Relaxed structures from a DFT study of Ti on Mo's site in MoS2 (P63/mmc)

They can include metastable forms and reference structures, such as a clean host or a free molecule. Learned potentials proposed many of the starting structures, and made any amorphous part.

A periodic cell (Mo17S36Ti), relaxed in HSE06:
54
Lattice="9.5196 0 0 4.7598 8.2442 0 0 0 12.4361" pbc="T T T"
S 1.603 0.907 1.588
S 4.764 0.915 1.576
S 7.926 0.914 1.586
S 3.167 3.663 1.579
S 6.354 3.667 1.581
S 9.52 3.684 1.588
S 4.763 6.42 1.582
S 7.942 6.419 1.577
S 11.105 6.42 1.575
Mo 3.181 1.818 3.103
Mo 6.33 1.822 3.102
Ti 9.51 1.824 3.103
Mo 4.753 4.575 3.102
Mo 7.934 4.599 3.102
Mo 11.096 4.596 3.103
Mo 6.362 7.319 3.102
Mo 9.518 7.327 3.104
Mo 12.676 7.32 3.103
S 1.601 0.907 4.618
S 4.765 0.916 4.631
S 7.926 0.914 4.619
S 3.169 3.665 4.625
S 6.353 3.668 4.623
S 9.518 3.685 4.617
S 4.764 6.419 4.622
S 7.94 6.418 4.629
S 11.107 6.42 4.631
S 3.175 1.829 7.792
S 6.349 1.83 7.792
S 9.522 1.831 7.792
S 4.761 4.579 7.794
S 7.935 4.579 7.792
S 11.107 4.579 7.791
S 6.349 7.328 7.793
S 9.522 7.328 7.793
S 12.695 7.328 7.792
Mo 1.591 0.921 9.327
Mo 4.765 0.921 9.327
Mo 7.938 0.921 9.327
Mo 3.177 3.668 9.327
Mo 6.352 3.668 9.327
Mo 9.524 3.668 9.326
Mo 4.764 6.417 9.327
Mo 7.938 6.417 9.327
Mo 11.111 6.417 9.326
S 3.173 1.834 10.862
S 6.347 1.834 10.861
S 9.52 1.835 10.861
S 4.759 4.582 10.86
S 7.934 4.582 10.86
S 11.105 4.583 10.861
S 6.346 7.332 10.861
S 9.521 7.331 10.86
S 12.692 7.332 10.861

A periodic cell (Mo17S36Ti, charge +2), relaxed in HSE06:
54
Lattice="9.5196 0 0 4.7598 8.2442 0 0 0 12.4361" pbc="T T T"
S 1.615 0.896 1.588
S 4.765 0.922 1.576
S 7.93 0.907 1.602
S 3.194 3.672 1.577
S 6.37 3.663 1.585
S 9.521 3.71 1.597
S 4.774 6.433 1.577
S 7.967 6.422 1.559
S 11.104 6.409 1.572
Mo 3.191 1.843 3.107
Mo 6.315 1.828 3.119
Ti 9.535 1.835 3.108
Mo 4.776 4.59 3.108
Mo 7.938 4.63 3.117
Mo 11.124 4.59 3.11
Mo 6.397 7.301 3.096
Mo 9.528 7.333 3.108
Mo 12.668 7.298 3.095
S 1.622 0.895 4.619
S 4.757 0.92 4.64
S 7.925 0.913 4.613
S 3.191 3.678 4.639
S 6.368 3.668 4.64
S 9.519 3.702 4.627
S 4.771 6.436 4.629
S 11.111 6.416 4.643
S 7.959 6.434 4.656
S 3.19 1.84 7.8
S 6.358 1.838 7.801
S 9.532 1.84 7.8
S 4.774 4.586 7.8
S 7.948 4.588 7.8
S 11.117 4.585 7.799
S 6.359 7.333 7.799
S 9.531 7.337 7.801
S 12.708 7.337 7.799
Mo 1.605 0.927 9.325
Mo 4.778 0.929 9.33
Mo 7.952 0.929 9.327
Mo 3.192 3.677 9.327
Mo 6.365 3.676 9.326
Mo 9.537 3.678 9.329
Mo 4.778 6.426 9.328
Mo 7.951 6.425 9.328
Mo 11.125 6.424 9.325
S 3.182 1.839 10.855
S 6.362 1.841 10.855
S 9.532 1.839 10.854
S 4.772 4.59 10.854
S 7.943 4.589 10.855
S 11.122 4.591 10.854
S 6.36 7.338 10.855
S 9.533 7.334 10.854
S 12.704 7.336 10.854

A periodic cell (Mo17S36Ti, net moment 2 μB), relaxed in HSE06:
54
Lattice="9.5196 0 0 4.7598 8.2442 0 0 0 12.4361" pbc="T T T"
S 1.598 0.903 1.576
S 4.751 0.916 1.565
S 7.928 0.913 1.59
S 3.179 3.67 1.572
S 6.356 3.664 1.58
S 9.514 3.687 1.574
S 4.762 6.426 1.582
S 7.951 6.421 1.565
S 11.096 6.407 1.563
Mo 3.181 1.84 3.104
Mo 6.303 1.822 3.105
Ti 9.528 1.839 3.104
Mo 4.763 4.582 3.104
Mo 7.941 4.611 3.104
Mo 11.112 4.583 3.104
Mo 6.384 7.316 3.103
Mo 9.522 7.33 3.104
Mo 12.653 7.296 3.103
S 1.598 0.902 4.631
S 4.751 0.915 4.643
S 7.927 0.913 4.617
S 3.179 3.67 4.636
S 6.356 3.663 4.629
S 9.514 3.687 4.635
S 4.762 6.426 4.625
S 7.95 6.422 4.643
S 11.097 6.407 4.644
S 3.174 1.832 7.791
S 6.347 1.832 7.791
S 9.52 1.832 7.791
S 4.761 4.58 7.791
S 7.934 4.58 7.791
S 11.107 4.58 7.791
S 6.347 7.329 7.791
S 9.52 7.329 7.791
S 12.694 7.329 7.791
Mo 1.59 0.92 9.325
Mo 4.764 0.92 9.326
Mo 7.937 0.92 9.325
Mo 3.177 3.668 9.325
Mo 6.351 3.668 9.325
Mo 9.524 3.668 9.325
Mo 4.764 6.417 9.325
Mo 7.937 6.416 9.325
Mo 11.111 6.416 9.325
S 3.173 1.833 10.86
S 6.348 1.833 10.86
S 9.52 1.833 10.859
S 4.76 4.581 10.859
S 7.933 4.581 10.859
S 11.107 4.582 10.859
S 6.347 7.33 10.859
S 9.52 7.329 10.859
S 12.693 7.329 10.859

A periodic cell (Mo17S36Ti, charge +1, net moment 1 μB), relaxed in DD-RSH-CAM with forces of up to 0.15 eV/Å left:
54
Lattice="9.5196 0 0 4.7598 8.2442 0 0 0 12.4361" pbc="T T T"
S 1.593 0.9 1.588
S 4.754 0.917 1.581
S 7.92 0.908 1.595
S 3.171 3.664 1.582
S 6.35 3.662 1.586
S 9.509 3.687 1.592
S 4.758 6.424 1.584
S 7.943 6.416 1.573
S 11.094 6.409 1.577
Mo 3.17 1.827 3.108
Mo 6.315 1.822 3.114
Ti 9.51 1.827 3.111
Mo 4.753 4.579 3.107
Mo 7.929 4.604 3.112
Mo 11.096 4.584 3.109
Mo 6.367 7.313 3.102
Mo 9.512 7.326 3.108
Mo 12.661 7.308 3.102
S 1.597 0.9 4.626
S 4.749 0.915 4.636
S 7.915 0.91 4.624
S 3.169 3.669 4.633
S 6.349 3.666 4.632
S 9.508 3.687 4.63
S 4.757 6.423 4.627
S 7.939 6.423 4.641
S 11.098 6.413 4.637
S 3.176 1.831 7.792
S 6.347 1.83 7.792
S 9.521 1.832 7.792
S 4.761 4.578 7.793
S 7.936 4.579 7.792
S 11.106 4.578 7.791
S 6.348 7.327 7.792
S 9.52 7.329 7.793
S 12.695 7.329 7.791
Mo 1.592 0.921 9.322
Mo 4.765 0.922 9.324
Mo 7.94 0.922 9.322
Mo 3.179 3.67 9.322
Mo 6.353 3.669 9.322
Mo 9.525 3.67 9.323
Mo 4.765 6.419 9.322
Mo 7.938 6.417 9.323
Mo 11.112 6.417 9.321
S 3.171 1.834 10.854
S 6.349 1.834 10.854
S 9.519 1.834 10.853
S 4.759 4.583 10.852
S 7.932 4.582 10.853
S 11.107 4.584 10.853
S 6.346 7.332 10.853
S 9.521 7.329 10.852
S 12.691 7.331 10.852

A periodic cell (Mo17S36Ti), relaxed in DD-RSH-CAM with forces of up to 0.10 eV/Å left:
54
Lattice="9.5196 0 0 4.7598 8.2442 0 0 0 12.4361" pbc="T T T"
S 1.603 0.907 1.589
S 4.765 0.915 1.576
S 7.926 0.914 1.587
S 3.167 3.663 1.579
S 6.354 3.667 1.581
S 9.52 3.684 1.588
S 4.763 6.42 1.582
S 7.942 6.419 1.577
S 11.106 6.421 1.576
Mo 3.181 1.818 3.103
Mo 6.33 1.822 3.102
Ti 9.51 1.824 3.103
Mo 4.753 4.575 3.102
Mo 7.934 4.599 3.102
Mo 11.096 4.596 3.103
Mo 6.362 7.319 3.102
Mo 9.518 7.327 3.104
Mo 12.676 7.32 3.103
S 1.601 0.907 4.617
S 4.765 0.917 4.631
S 7.927 0.914 4.619
S 3.169 3.665 4.625
S 6.353 3.668 4.622
S 9.519 3.685 4.616
S 4.764 6.419 4.622
S 7.94 6.418 4.628
S 11.107 6.42 4.631
S 3.174 1.829 7.793
S 6.349 1.83 7.793
S 9.521 1.831 7.793
S 4.761 4.579 7.794
S 7.935 4.579 7.793
S 11.107 4.579 7.792
S 6.348 7.328 7.794
S 9.521 7.328 7.793
S 12.694 7.328 7.792
Mo 1.591 0.921 9.327
Mo 4.765 0.921 9.327
Mo 7.939 0.921 9.327
Mo 3.177 3.668 9.327
Mo 6.352 3.668 9.327
Mo 9.524 3.669 9.326
Mo 4.764 6.418 9.327
Mo 7.938 6.417 9.327
Mo 11.111 6.417 9.326
S 3.172 1.834 10.861
S 6.347 1.833 10.861
S 9.52 1.835 10.86
S 4.759 4.582 10.859
S 7.934 4.582 10.86
S 11.105 4.583 10.86
S 6.346 7.332 10.86
S 9.52 7.331 10.86
S 12.692 7.332 10.86

A periodic cell (Mo17S36Ti, charge -1, net moment 1 μB), relaxed in DD-RSH-CAM with forces of up to 0.10 eV/Å left:
54
Lattice="9.5196 0 0 4.7598 8.2442 0 0 0 12.4361" pbc="T T T"
S 1.599 0.91 1.581
S 4.764 0.916 1.569
S 7.926 0.914 1.58
S 3.168 3.664 1.579
S 6.353 3.668 1.58
S 9.519 3.683 1.582
S 4.764 6.419 1.581
S 7.941 6.419 1.575
S 11.105 6.421 1.57
Mo 3.184 1.819 3.103
Mo 6.329 1.825 3.103
Ti 9.512 1.825 3.103
Mo 4.754 4.577 3.103
Mo 7.933 4.598 3.103
Mo 11.099 4.597 3.103
Mo 6.361 7.319 3.103
Mo 9.519 7.329 3.103
Mo 12.677 7.317 3.103
S 1.6 0.909 4.625
S 4.764 0.915 4.638
S 7.927 0.913 4.626
S 3.169 3.664 4.627
S 6.353 3.667 4.626
S 9.52 3.682 4.625
S 4.764 6.418 4.626
S 7.94 6.419 4.632
S 11.106 6.42 4.637
S 3.174 1.832 7.79
S 6.348 1.832 7.79
S 9.521 1.833 7.79
S 4.761 4.58 7.791
S 7.934 4.58 7.79
S 11.107 4.58 7.79
S 6.347 7.329 7.791
S 9.521 7.329 7.791
S 12.694 7.33 7.79
Mo 1.591 0.921 9.326
Mo 4.764 0.921 9.326
Mo 7.938 0.921 9.326
Mo 3.177 3.668 9.326
Mo 6.351 3.668 9.326
Mo 9.524 3.668 9.326
Mo 4.764 6.417 9.326
Mo 7.937 6.416 9.326
Mo 11.111 6.416 9.326
S 3.173 1.833 10.862
S 6.348 1.833 10.862
S 9.521 1.833 10.862
S 4.76 4.581 10.861
S 7.934 4.581 10.861
S 11.106 4.581 10.861
S 6.347 7.33 10.861
S 9.521 7.329 10.861
S 12.693 7.33 10.861

A periodic cell (Mo17S36Ti, charge -2), relaxed in DD-RSH-CAM with forces of up to 0.13 eV/Å left:
54
Lattice="9.5196 0 0 4.7598 8.2442 0 0 0 12.4361" pbc="T T T"
S 1.575 0.906 1.593
S 4.746 0.906 1.578
S 7.911 0.906 1.593
S 3.151 3.654 1.597
S 6.335 3.657 1.598
S 9.504 3.663 1.592
S 4.746 6.409 1.599
S 7.922 6.409 1.593
S 11.088 6.409 1.581
Mo 3.172 1.811 3.123
Mo 6.307 1.817 3.123
Ti 9.496 1.817 3.124
Mo 4.739 4.569 3.122
Mo 7.915 4.584 3.122
Mo 11.086 4.588 3.123
Mo 6.34 7.311 3.123
Mo 9.504 7.321 3.122
Mo 12.66 7.304 3.124
S 3.152 3.654 4.647
S 6.335 3.658 4.647
S 4.746 6.408 4.648
S 1.577 0.905 4.655
S 4.747 0.905 4.667
S 7.912 0.905 4.654
S 9.504 3.663 4.654
S 7.923 6.408 4.652
S 11.088 6.409 4.664
S 3.174 1.833 7.786
S 6.348 1.833 7.785
S 9.521 1.834 7.785
S 4.761 4.582 7.785
S 7.934 4.581 7.787
S 11.107 4.581 7.786
S 6.347 7.33 7.786
S 9.52 7.33 7.787
S 12.694 7.331 7.785
Mo 1.591 0.921 9.322
Mo 4.765 0.921 9.323
Mo 7.938 0.921 9.322
Mo 3.178 3.668 9.323
Mo 6.351 3.668 9.323
Mo 9.524 3.668 9.324
Mo 4.764 6.416 9.323
Mo 7.937 6.416 9.323
Mo 11.112 6.416 9.322
S 3.174 1.832 10.86
S 6.349 1.832 10.861
S 9.521 1.832 10.861
S 4.761 4.58 10.861
S 7.934 4.58 10.86
S 11.108 4.581 10.86
S 6.347 7.33 10.86
S 9.522 7.328 10.86
S 12.694 7.33 10.86

A periodic cell (Mo17S36Ti, charge +2), relaxed in DD-RSH-CAM:
54
Lattice="9.5196 0 0 4.7598 8.2442 0 0 0 12.4361" pbc="T T T"
S 1.613 0.897 1.586
S 4.765 0.923 1.578
S 7.931 0.908 1.6
S 3.195 3.673 1.577
S 6.369 3.664 1.584
S 9.521 3.709 1.596
S 4.774 6.432 1.576
S 7.967 6.422 1.561
S 11.105 6.409 1.573
Mo 3.189 1.843 3.107
Mo 6.317 1.829 3.119
Ti 9.534 1.835 3.108
Mo 4.776 4.59 3.108
Mo 7.938 4.627 3.117
Mo 11.123 4.589 3.11
Mo 6.395 7.302 3.096
Mo 9.528 7.333 3.108
Mo 12.671 7.299 3.095
S 1.621 0.895 4.62
S 4.758 0.921 4.639
S 7.926 0.914 4.615
S 3.192 3.679 4.639
S 6.367 3.669 4.64
S 9.519 3.701 4.628
S 4.771 6.436 4.63
S 11.113 6.416 4.641
S 7.958 6.434 4.654
S 3.19 1.84 7.8
S 6.357 1.838 7.801
S 9.532 1.84 7.8
S 4.774 4.585 7.801
S 7.948 4.588 7.8
S 11.117 4.585 7.799
S 6.359 7.333 7.8
S 9.531 7.337 7.801
S 12.708 7.337 7.799
Mo 1.605 0.928 9.325
Mo 4.778 0.93 9.33
Mo 7.953 0.929 9.327
Mo 3.192 3.677 9.327
Mo 6.365 3.676 9.326
Mo 9.537 3.678 9.329
Mo 4.778 6.426 9.328
Mo 7.951 6.425 9.328
Mo 11.125 6.424 9.325
S 3.182 1.839 10.855
S 6.362 1.841 10.855
S 9.532 1.839 10.854
S 4.771 4.59 10.853
S 7.943 4.589 10.854
S 11.122 4.59 10.854
S 6.36 7.338 10.854
S 9.533 7.334 10.854
S 12.704 7.336 10.853

A periodic cell (Mo17S36Ti, net moment 2 μB), relaxed in DD-RSH-CAM:
54
Lattice="9.5196 0 0 4.7598 8.2442 0 0 0 12.4361" pbc="T T T"
S 1.597 0.903 1.576
S 4.752 0.917 1.566
S 7.928 0.913 1.589
S 3.179 3.669 1.572
S 6.355 3.664 1.579
S 9.514 3.686 1.574
S 4.763 6.426 1.581
S 7.951 6.421 1.566
S 11.097 6.408 1.564
Mo 3.181 1.839 3.104
Mo 6.305 1.823 3.105
Ti 9.527 1.838 3.104
Mo 4.762 4.582 3.104
Mo 7.939 4.61 3.105
Mo 11.112 4.583 3.104
Mo 6.382 7.315 3.103
Mo 9.522 7.33 3.104
Mo 12.656 7.297 3.102
S 1.598 0.903 4.632
S 4.752 0.916 4.642
S 7.928 0.913 4.618
S 3.179 3.67 4.636
S 6.356 3.664 4.629
S 9.514 3.686 4.635
S 4.762 6.425 4.625
S 7.95 6.422 4.642
S 11.098 6.408 4.643
S 3.174 1.832 7.792
S 6.347 1.831 7.792
S 9.52 1.832 7.791
S 4.761 4.58 7.792
S 7.934 4.58 7.792
S 11.106 4.579 7.791
S 6.347 7.328 7.792
S 9.52 7.329 7.792
S 12.694 7.329 7.791
Mo 1.591 0.92 9.325
Mo 4.764 0.921 9.326
Mo 7.938 0.92 9.325
Mo 3.177 3.668 9.325
Mo 6.351 3.668 9.325
Mo 9.524 3.668 9.325
Mo 4.764 6.417 9.325
Mo 7.937 6.416 9.325
Mo 11.111 6.416 9.325
S 3.172 1.833 10.859
S 6.348 1.833 10.859
S 9.52 1.833 10.859
S 4.76 4.581 10.859
S 7.933 4.581 10.859
S 11.106 4.582 10.858
S 6.347 7.33 10.859
S 9.52 7.329 10.858
S 12.693 7.329 10.859
